r2SCAN+D4 predicts that substitutional S on the O site (site 3 of 4) in CuRb4Si2O7 [No. 2] (1 in every 14 substituted) has a net spin moment of the cell of 2 μB and a largest spin moment on one atom of 0.618 μB.

DFT (r2SCAN) gives ordered Al0.6In0.4P0.6Sb0.4 [No. 44] a mean electron mass of 0.15 electron masses.

rev-vdW-DF2 predicts that NiIr3B3 [No. 148] (remark: doubtful: it includes the strain energy of another functional's geometry) has an energy of formation of -0.16 eV per atom.

AM05 predicts that a neutral vacancy on the Zn sublattice (3-fold site) in Zn4Ba3Si4 [No. 71] (relative to the pure elements, supercell of 33 atoms) (remark: doubtful: it includes the strain energy of another functional's geometry) has a defect formation energy of 1.17 eV.

r2SCAN+rVV10 predicts that PbTl2NiO6 [No. 5] has a density of states within about 0.4 eV of the Fermi level of 0.500 states/eV per atom.

DFT (r2SCAN) gives a (10-10) film of Mn2AlO6 (about 8 Å thick (on the ordered crystal's own axes), with Cr for the outermost Mn) (remark: doubtful) a computed band gap of 1.34 eV.

HSE06+D3(BJ) gives a 2D sheet of Ti2HfSe6 [No. 162] (1 monolayer) a computed smallest direct gap of 0.991 eV.

AM05 predicts that substitutional Ni on the Sn site in Ruddlesden-Popper dibarium stannate (1 in every 5 substituted) has a computed widest gap near the Fermi level of 1.468 eV and a computed gap between filled and empty levels of 0.901 eV.

BEEF-vdW predicts that Mo substituting for Ge in GeCu2O4 [Fddd] (1 in 4) has a net spin moment of the cell of 0.002 μB and a largest spin moment on one atom of 0.472 μB.

DFT (r2SCAN) predicts that Ba2Al4Si3Ge [P-4m2] has a density of states within about 0.4 eV of the Fermi level of 0.306 states/eV per atom.

DFT-PBEsol predicts that substitutional Pd on the Al site in chalcopyrite copper aluminum telluride (1 in every 8 substituted) has a computed widest gap near the Fermi level of 0.765 eV and a computed gap between filled and empty levels of 0.000 eV. As measured, undoped CuAlTe2 (I-42d) has a band gap of 2.06 eV (approximate).

DFT-PBEsol predicts that the (100) surface of FeCoSn4 [I422] (12.6 Å film) has a work function of 4.34 eV.

PBEsol+DMFT predicts that a neutral vacancy on the Ru sublattice in AlRuZr [No. 63] (periodic cell with 36 atoms) has a largest lasting moment of a d shell in the paramagnet of 0.068 μB and a largest instantaneous moment of a d shell of 1.472 μB.

DFT (LDA) gives a (100) slab of Ni5Co4 [No. 139] (11.0 Å slab) a net moment of 1.09 μB per atom.

DFT (r2SCAN) predicts that Al4Ag3AuSr2 [No. 115] has a lattice constant a of 4.478 Å and a lattice constant c of 10.88 Å.

PET-OMat-S (machine-learned potential) gives substitutional Bi on the Ti site (14-fold site) in NiTi2 [No. 227] (1 in every 16 substituted) a substitution energy of 0.36 eV.

DFT (LDA) gives VNb3S10 [No. 6] a computed band gap of 0.54 eV.

DFT-PBEsol gives CoLaGe [No. 129] a lattice constant a of 4.124 Å and a lattice constant c of 7.000 Å. In the lab, CoLaGe (P4/nmm) shows a = 4.194, c = 7.028 Å (diffraction).

DFT-PBEsol predicts that a (100)-oriented film of CuAg2Mg (approximately 10 Å in thickness, {110}-oriented in the parent tetragonal frame, cadmium in place of the outermost silver) has a mean distance to the nearest neighbour of 2.718 Å, a height between the outermost atoms of 8.349 Å and a distance from a replaced site to the nearest atom of the rest of the film of 2.673 Å.

DFT-PBEsol predicts that substitutional Zr on the Lu site in MoLuO4 [No. 15] (1 in every 4 substituted) has a density of states within about 0.4 eV of the Fermi level of 0.307 states/eV per atom, a spin polarisation near the Fermi level of 63.74 %, a net spin moment of the cell of 4.841 μB and a largest spin moment on one atom of 0.585 μB.

hybrid DFT (HSE06) gives a neutral H interstitial in SrSbAsO6 [No. 149] (periodic cell with 27 atoms) a computed widest gap near the Fermi level of 2.890 eV, a computed gap between filled and empty levels of 1.426 eV, a net spin moment of the cell of 1 μB and a largest spin moment on one atom of 0.192 μB.

hybrid DFT (HSE06) predicts that Nb2TaN3 [No. 164] has a density of states within about 0.4 eV of the Fermi level of 0.145 states/eV per atom.

DFT (r2SCAN) gives a neutral vacancy on the Fe sublattice in L12 NiFe3 [No. 221] (periodic cell with 32 atoms) a density of states within about 0.4 eV of the Fermi level of 0.841 states/eV per atom, a spin polarisation near the Fermi level of -68.97 %, a net spin moment of the cell of 70.7 μB and a largest spin moment on one atom of 2.929 μB.

BEEF-vdW predicts that Ti substituting for Y (next to 12 Si) in Y2PtSi3 [P6/mmm] (1 in 8) has a density of states within about 0.4 eV of the Fermi level of 0.365 states/eV per atom.

r2SCAN+rVV10 predicts that Ta substituting for Mo (site 3 of 3) in TiMo3S7Te [P3m1] (1 in 9) has a density of states within about 0.4 eV of the Fermi level of 0.262 states/eV per atom, a spin polarisation near the Fermi level of 25.50 %, a net spin moment of the cell of 1.86 μB and a largest spin moment on one atom of 0.457 μB.

DFT (r2SCAN) gives silver antimony disulfide [No. 13] a volume of 22.3 Å³ per atom. When AgSbS2 (C2/c) is measured, the volume is 23.17 Å³/atom (diffraction).

DFT-PBEsol gives substitutional W on the Pt site in platinum dinitride [No. 205] (1 in every 8 substituted) a net spin moment of the cell of 2 μB and a largest spin moment on one atom of 1.300 μB.

PBEsol+D3 gives a (010) slab of ordered Mg0.5Cd0.5S0.5Se0.5 [No. 26] (14.4 Å slab) (remark: doubtful: it includes the strain energy of another functional's geometry) a surface energy of 0.58 J/m².

PBEsol+D3 gives a neutral Cl self-interstitial in Li6PO5Cl [No. 216] (periodic cell with 52 atoms) a net spin moment of the cell of 1 μB and a largest spin moment on one atom of 0.377 μB.

DFT-PBEsol predicts that a (10-11) slab of AlB2-type chromium diboride [No. 191] (3.9 Å slab) has a density of states within about 0.2 eV of the Fermi level of 0.487 states/eV per atom, a spin polarisation near the Fermi level of 12.40 % and a largest spin moment on one atom of 0.691 μB.

DFT (r2SCAN) predicts that a neutral vacancy on the Au sublattice in Zn3AuSr [No. 107] (periodic cell with 25 atoms) has a density of states within about 0.4 eV of the Fermi level of 0.468 states/eV per atom.

DFT (r2SCAN) predicts that substitutional Sc on the Cu site (site 1 of 2) in Cu3AsSe4 [No. 121] (1 in every 12 substituted) has a lattice constant a of 5.639 Å, a lattice constant c of 11.14 Å, a mean distance from the doped site to its 4 nearest neighbours of 2.580 Å and a change in volume per atom of 3.427 %.